Simulation summary

Formula  Symmetry  Case  Theory  Remark  Result  experiment
WNbS4  -  two-dimensional crystal  DFT-PBE  -  work function 5.90 eV  -
tantalum diselenide (TaSe2)  P6_3/mmc, #194  -  PBE+D3(BJ)  -  density 8.965 g/cm³; mean distance to the nearest neighbour 2.595 Å; lattice constant a 3.426 Å; lattice constant c 12.35 Å; mean distance from the Se site to its 3 nearest neighbours 2.595 Å  density = 8.66 g/cm³ (2H), a = 3.436 Å (powder XRD)
silver niobate (AgNbO3)  Cmcm, #63  [001] axis strained uniaxially by +0.5%  PET-OMAD-S (machine-learned potential)  -  volume 12.0 Å³/atom  unstrained AgNbO3 (Pbcm): volume = 12.15 Å³/atom (292 K, diffraction)
GeSiO4  P2_1, #4  at 12 GPa  DFT-PBE  -  mean electron mass 0.46 m_e  -
NiPd5Te6  P-3m1, #164  same cell size and shape as Cr5NiTe6  DFT-PBE  -  mean distance to the nearest neighbour 2.792 Å; mean distance from the Pd site to its 8 nearest neighbours 2.894 Å  -
ZnHgS2  P3m1, #156  [0001] axis strained uniaxially by -0.8%  PW91  without LO-TO splitting  top optical phonon 330 cm-1  -
Ga2InPAs2  P3m1, #156  -  r²SCANh  -  theoretical smallest direct gap 0.702 eV  -
WVSe4  -  two-dimensional crystal, same cell size and shape as MoWSe4  DFT-PBE  -  mean distance to the nearest neighbour 2.524 Å; height between the outermost atoms 3.640 Å; mean distance from the V site to its 8 nearest neighbours 2.615 Å  -
B2 CoFe  -  -  DFT-PBE  -  volume 11.5 Å³/atom  volume = 11.66 Å³/atom (diffraction)
In2Al2SbAs3  Pm  -  DFT (LDA)  -  transverse speed of sound in a polycrystal 2.517 km/s; elastic Debye temperature 280.6 K  -
Ni2PtFe  Pmmm, #47  (001) biaxial strain, ε = +1.6%  DFT-PBEsol  -  net moment 1.08 μB/atom  -
Cd3AsP  Cmme, #67  -  DFT-PBE  -  density of states within about 0.2 eV of the Fermi level 0.195 states/eV per atom  -
ScAl3O6  Cm  +3.6% biaxial strain in the (100) plane, other dimensions held  vdW-DF-cx  -  mean electron mass 0.81 m_e  -
GeSc2Se2Te2  -  two-dimensional crystal  PET-OMat-S (machine-learned potential)  without LO-TO splitting  top optical phonon 267 cm-1  -
orthorhombic tridymite (SiO2)  C2221  +0.75% biaxial strain in the (001) plane  non-SCC DFTB (tight binding)  -  volume 14.1 Å³/atom  unstrained SiO2 (C2221): volume = 15.08 Å³/atom (diffraction)
V7SrO12  R-3, #148  -  PBE+U  -  largest spin moment on one atom 1.970 μB  -